Simulation summary

formula; space group; system; functional; remark; calculated band gap [eV]; measured
monoclinic VNb2N3; Cm; -; GGA-PBEsol; -; 0.00; -
Ti3Ir2NiAl3; P-62m; +4.5% biaxial strain in the (0001) plane, other dimensions held; HSE; -; 0.00; -
CsKAu2Se2; Amm2; -; HSE; -; 2.53; -
tetragonal BaMgGa3; I-4m2; -; HSE; -; 0.00; -
trigonal InAlP2; P3m1; +1.5% biaxial strain in the (0001) plane; HSE; -; 2.26; Al0.5In0.5P (alloy, F-43m): smallest direct gap = 2.69 eV (film, 5 K)
Mn3HgSe2Te2; P3m1; -; r²SCAN; not the ground state; 0.45; -
trigonal Ti3ZrC2As2; P3m1; on the lattice of Ti3TaC2As2; HSEsol+SOC; -; 0.00; -
Al5P2As3; I-4m2; -; GGA-PBEsol; -; 1.29; -
tetragonal TaGe2; I4/mmm; -; optB88-vdW; -; 0.00; TaGe2 (C40, P6222): band gap = 0 eV (a metal, no gap)
tetragonal AgCuIn2Se4; I-42m; -; HSE; -; 0.62; AgCuIn2Se4 (alloy, I-42d): band gap = 1.09 eV (film, 300 K, optical transmission)
GeC; P42/mnm; on the lattice of SiC; B1WC; -; 2.93; -
orthorhombic Ca2CdO3; Immm; -; GGA-PBEsol; -; 0.94; -